First-principles data

Within DFT-PBE, barium germanate (BaGeO₃) (R32) (remark: doubtful) is found to have a lattice parameter a of 6.074 angstrom and an average nearest-neighbor distance at the 3-coordinate Ba site of 2.450 angstrom. As measured, NiSi (Pmmn) has a = 3.021 Å (synchrotron powder XRD, on the paper's own axes). As measured, NiSi (Pnma) has a density of 5.93 g/cm³. nickel monosilicide (NiSi) (Pmmn) was studied in DFT-r2SCAN, where its lattice parameter a equals 2.991 angstrom, its unit-cell parameter b equals 3.251 angstrom, its lattice constant c equals 4.663 angstrom, its density ρ equals 6.358 g/cm³, its mean NN distance equals 2.330 angstrom and its shortest bond length from Si to its first coordination sphere equals 2.330 angstrom. W₇Co₆B₈ (P6/m) was studied in DFT-PBE, where its lattice parameter a equals 8.737 angstrom and its lattice constant c equals 3.229 angstrom. Within DFT-PBE, BaYAs (I4/mmm) (ε_biax = -1% in the (110) plane) is found to have a lattice parameter a of 4.447 angstrom, a lattice constant c of 17.41 angstrom, a density ρ of 5.812 g/cm³, a mean NN distance of 2.937 angstrom, a shortest bond length from As to its first coordination sphere of 2.844 angstrom and a longest As–neighbour distance in the first coordination sphere of 3.450 angstrom.